DFT results

We ran r2SCAN+U on Cu2FeAlO5 [P-1] and found that its largest atomic moment is 3.87 μB, its magnetisation is 0.00 T and its lead of parallel spins over the best other order is -110 meV per magnetic atom.

When Au2IrO3 [C2/m] is calculated with r2SCAN, the density is 12.44 g/cm³, the energy above competing phases is 192 meV/atom, the cohesive energy is 4.07 eV/atom and the states at Fermi level is 0.33 per eV per atom.

We ran r2SCAN+rVV10 on HgGeBi2 [I-42d, No. 122] and found that its net moment is 0.00 μB per atom.

We ran r2SCAN on Ca2GaSnN3 [C2/m, No. 12] and found that its density is 4.66 g/cm³, its energy above competing phases is 73 meV/atom and its cohesive energy is 4.22 eV/atom.

When Mg2ZrCrC2N2 [P63/mmc, No. 194] (double counting: fixed, bands: pbesol, kelvin: 600) is calculated with PBEsol+DMFT at 600 K with a fixed double counting, the magnetic ions' share of the states at the poorer edge of the gap by DMFT, taken as 0 if there is no gap or a wide band sets it is 0.00 %.

When Ti2TaC [P21/m, No. 11] is calculated with r2SCAN, the density is 8.24 g/cm³, the energy above competing phases is 84 meV/atom, the cohesive energy is 6.72 eV/atom and the states at Fermi level is 0.42 per eV per atom.

We ran HSE06 on Ti2VO6 [P42/mnm, No. 136] and found that its net moment is 0.00 μB per atom.

We ran r2SCAN on Bi2SnO6 [P-31c, No. 163] and found that its net moment is 0.00 μB per atom.

When CoVWN4 [P2/m] is calculated with r2SCAN, the energy of formation is -0.24 eV per atom.

We ran r2SCAN+rVV10 on CdZnSn2Sb4 [P3m1, No. 156] and found that its volume is 27.1 Å³ per atom.

When the (001) surface of Bi2S6O21 [P-1] is calculated with r2SCAN+rVV10, the surface energy is 0.22 J/m².

When Lu2RuO6 [I41/acd] is calculated with r2SCAN, the energy of formation is -2.53 eV per atom.

When BaPbSn [P-3m1, No. 164] is calculated with r2SCAN+rVV10, the volume is 36.2 Å³ per atom.

Experiment gives FePt (P4/mmm) an ordered moment of 2.8 μB (for Fe, by neutron diffraction, on a bulk sample) and a net moment of 1.7 μB/atom. When L10 FePt [P4/mmm, No. 123] is calculated with r2SCAN, the largest atomic moment is 3.29 μB, the magnetisation is 1.49 T, the size of the spin polarisation at Fermi level is 56 % and the lead of parallel spins over the best other order is 24 meV per magnetic atom.

When Hf2Zr2Mo3Mn5 [R-3m, No. 166] is calculated with PBEsol+DMFT at 600 K with a fixed double counting, paramagnetic, the paramagnet's gap by DMFT is 0.0 eV, the instantaneous local moment by DMFT is 2.87 μB and the lasting local moment by DMFT is 2.10 μB.

We ran r2SCAN on NaLaMgWO6 [Pc, No. 7] and found that its shear modulus is 75 GPa and its Young's modulus is 191 GPa.

When Cu3TaO4 [I-4] is calculated with r2SCAN, the volume is 13.0 Å³ per atom.

When Mn2CrSbS6 [P1, No. 1] is calculated with r2SCAN+rVV10, the volume is 20.4 Å³ per atom.

When Hf3Nb2Fe5Sb5 [Imm2, No. 44] is calculated with r2SCAN, the energy of formation is -0.29 eV per atom.

When K3CS3Cl [R-3c, No. 167] is calculated with HSE06, the computed band gap is 2.79 eV.

When α-Be3N2 is calculated with diffusion Monte Carlo on cohesion (with LDA's fixed nodes), the cohesive energy by diffusion Monte Carlo is 5.14 eV per atom.

We ran r2SCAN+rVV10 on Mg5CrAs4 [P-3m1] (remark: the magnetic order is undecided) and found that its net moment is 0.04 μB per atom.

When GaGeCO6 [P21/c, No. 14] is calculated with r2SCAN+rVV10 (remark: the magnetic order is undecided), the largest atomic moment is 0.57 μB, the magnetisation is 0.00 T and the lead of parallel spins over the best other order is 0.0 meV per magnetic atom.

We ran r2SCAN+rVV10 on Cu2Mn3GaO8 [P43212, No. 96] and found that its volume is 10.1 Å³ per atom.